We ran GGA-PBEsol on NiRhPdGa (space group F-43m) and found that its bulk modulus is 211 GPa.
We ran GGA-PBEsol on a sheet of Hf3TiS8 (-1.5% biaxial strain in its plane) and found that its calculated band gap is 0.41 eV.
When HgCoC4N4Se4 (space group I-4) (-0.8% biaxial strain in the (001) plane) is calculated with HISS, the largest spin moment on one atom is 2.620 μB.
We ran HSE on orthorhombic FeNi3 (space group Pmmn, orthorhombic) (-2% biaxial strain in the (001) plane) and found that its density of states within about 0.2 eV of the Fermi level is 0.290 states/eV per atom, its spin polarisation near the Fermi level is -27.48 % and its largest spin moment on one atom is 3.367 μB. In the lab, unstrained FeNi3 (Pm-3m) shows an ordered moment of 2.75 μB (for Fe, neutron diffraction).